First-principles data

ZnSr₂SiS₅ (space group P2₁/c) by r2SCAN meta-GGA → calculated band gap 3.5 eV
Ir₅BaB₃ (space group C2) by r2SCAN meta-GGA → calculated band gap 0.0 eV
Zn2Ti3O8 (space group P-4) by DD-RSH-CAM with spin-orbit coupling → calculated band gap 7.1 eV
sillimanite (Al2SiO5) (space group Pnma) by SCAN → calculated band gap 6.0 eV [lab value: band gap 9.1 eV (single crystal, XPS valence edge plus core-level electron energy loss onset)]
V₂OF₂ (space group P3̄m1) by HSE06 hybrid DFT → calculated band gap 4.0 eV
SrC2 (space group C2/m) by r2SCAN+rVV10 → calculated band gap 2.0 eV
TiTeF₈ (space group P2₁/c) by r2SCAN+rVV10 → calculated band gap 4.4 eV
Sc4FeGa12 (space group Im-3m) by r2SCAN meta-GGA → calculated band gap 0.0 eV
ordered Sn₀.₅Ge₀.₅Te (space group Pm) by HSE06 hybrid DFT → calculated band gap 0.2 eV
BiLaOSeS (space group P4/nmm) by HSE06 hybrid DFT → calculated band gap 1.1 eV [lab value: band gap 0.5 eV (polycrystal, diffuse reflectance)]
K4NaBi11Fe12O38 (space group F-43m) by HSE06+D3 → calculated band gap 2.7 eV
Mo₂SiO₅ (space group R3̄) by r2SCAN meta-GGA → calculated band gap 0.0 eV